β-Si$_3$N$_4$, (0001) face, t$_{film}$ = 5.8 Å by PBE0@PBE => computed direct band gap 4.463 eV; vs experimental value: bulk Si3N4 (cubic spinel, Fd-3m): band gap 4.8 eV (powder, soft X-ray absorption and emission spectroscopy)
A15 Nb3Ga (Pm-3n), neutral Nb vacancy, 32-atom cell by r2SCAN+SOC => electronic density of states near the Fermi level (within about 0.4 eV) 1.046 states/eV per atom
TiVO$_3$ (R3c, #161), neutral titanium on the vanadium site (Ti$_{\mathrm{V}}$), 40-atom simulation cell, with respect to the elemental phases by DFT (PBEsol) (remark: not the ground state; doubtful) => formation enthalpy -1.73 eV
InAl$_2$N$_3$ (P3m1, #156), neutral aluminum vacancy (V$_{\mathrm{Al}}$) (site 3 of 4), 36-atom supercell by DFT (PBEsol) (remark: doubtful: the moment doesn't fit the electron count, so bands are partly filled on this k-mesh) => computed max. energy gap near E$_F$ 0.648 eV, computed ε(lowest unoccupied) − ε(highest occupied) 0.000 eV
W$_2$Mo$_2$S$_7$Se (Cm, #8), chlorine replacing sulfur (Cl$_{\mathrm{S}}$) (site 4 of 7), sublattice concentration 1/14 by r2SCAN meta-GGA (remark: doubtful: it includes the strain energy of another functional's geometry) => substitutional energy 1.45 eV
Li$_2$VAlO$_4$, slab model of the (100) surface, ≈10-Å-thick layer with the outermost V substituted by Co, indices in the ordered crystal's lattice basis by HSE03 => electron affinity χ 3.87 eV
HgZnS2 (P3m1), In substituting for Zn, 1 in 9 by BLYP+D3 (remark: doubtful: it includes the strain energy of another functional's geometry) => substitutional energy 0.44 eV
ScGaN$_2$ (R-3m, #166), cadmium replacing scandium (Cd$_{\mathrm{Sc}}$), sublattice concentration 1/7 by DFT-LDA => computed max. energy gap near E$_F$ 1.757 eV, computed ε(lowest unoccupied) − ε(highest occupied) 0.000 eV